Simulation summary

Formula & Symmetry & Case & Theory & Remark & Result & experiment \\
\hline
monoclinic AgPd2Sr2 & C2/c & - & DFT-r2SCAN & without LO-TO splitting & highest zone-center phonon 162 cm⁻¹ & - \\
tetragonal Ru5Mo2Ti3 & P4/mmm & - & DFT-HSE06 & - & calculated band gap 0.0 eV & - \\
Hf6C3N & C2 & - & SOGGA & - & volume 14 Å³ per atom & - \\
orthorhombic Co2Cr & Cmcm & -1% biaxial strain parallel to (001) & DFT-HSE06 & - & volume 10 Å³ per atom & - \\
hexagonal CdAuLa2Si2 & P-6m2 & - & vdW-DF-cx & - & density of states within about 0.2 eV of the Fermi level 0.840 states/eV per atom & - \\
rhombohedral ordered Ba0.5Ca1.5Rh3Cu & R3m & uniaxially strained by -3.6% along [0001], zero transverse strain & DFT-PBEsol & - & density of states within about 0.4 eV of the Fermi level 0.884 states/eV per atom; energy relative to the unstrained cell 13.20 meV/atom; uniaxial stress, positive in tension -7.098 GPa & - \\
TiSn3SSe7 & P3m1 & - & r2SCAN+D3(BJ) & - & hole mass (harmonic mean over directions) 0.189 m_e & - \\
monoclinic TaHf2Se6 & C2/m & - & r2SCAN+D3(BJ) & - & calculated band gap 0.0 eV & - \\
monoclinic ordered Sn0.5Ge2Si0.5N4 & Pm & [100], [010] shear strain component = +5.4% & DFT-PBEsol & - & energy relative to the unstrained cell 5.673 meV/atom; shear stress 2.533 GPa & - \\
rhombohedral CuErO3 & R-3c & - & SevenNet-0 (machine-learned potential) & not the ground state & formation energy -2.0 eV per atom & - \\
monoclinic PbRuLaSi & P2_1/m & under uniaxial strain of +1% in the [010] direction & DFT-HSE06 & - & volume 22 Å³ per atom & - \\
tetragonal InPd2Hf & P4/mmm & -0.8% biaxial strain parallel to (001) & PBEsol+DMFT & - & calculated band gap 0.0 eV & unstrained InPd2Hf (Heusler, Fm-3m): band gap 0 eV (a metal, no gap) \\
SmCoSi & P4/nmm & at 6 GPa & DFT-PBEsol & - & volume 16 Å³ per atom & - \\
NiAg5In4 & C2/m & - & DFT-PBEsol & - & lowest optical phonon at the zone centre (negative if imaginary) 31.35 cm⁻¹ & - \\
TiAgAl3 & P3m1 & at 20 GPa & WC & - & calculated band gap 0.0 eV & - \\
tetragonal Hf2CN & P4/nmm & - & DFT-r2SCAN & - & volume 12 Å³ per atom & - \\
Hf2Zr7C6 & P1 & - & PET-OMAD-S (machine-learned potential) & without LO-TO splitting & highest zone-center phonon 593 cm⁻¹ & - \\
monoclinic Al2Zn4Y3 & C2/m & - & DFT-HSE06 & - & density of states within about 0.2 eV of the Fermi level 0.514 states/eV per atom & - \\
tetragonal ordered Cd0.25Zn0.75Te & I-42m & - & vdW-DF3-opt1 & - & volume 29 Å³ per atom & - \\
tetragonal NiRu2Ti & I-4m2 & - & SevenNet-0 (machine-learned potential) & - & elastic constant C44 50.61 GPa; Poisson's ratio (Hill average) 0.425; longitudinal speed of sound in a polycrystal 5.235 km/s; transverse speed of sound in a polycrystal 1.889 km/s; elastic Debye temperature 268.4 K & - \\
rhombohedral In4Ga3As4Sb3 & R3m & -2% biaxial strain parallel to (0001) & DFT-PBEsol & - & calculated band gap 0.0 eV & - \\
tetragonal InFeO4 & I4_1md & - & CHGNet 0.3.0 (machine-learned potential) & - & volume 12 Å³ per atom & - \\
ilmenite TiNiO3 & - & - & SevenNet-0 (machine-learned potential) & - & volume 10 Å³ per atom & volume 10.08 Å³/atom (diffraction) \\
tetragonal perovskite NbKO3 & - & - & GLLB-SC & doubtful & hole mass (harmonic mean over directions) 1.774 m_e & - \\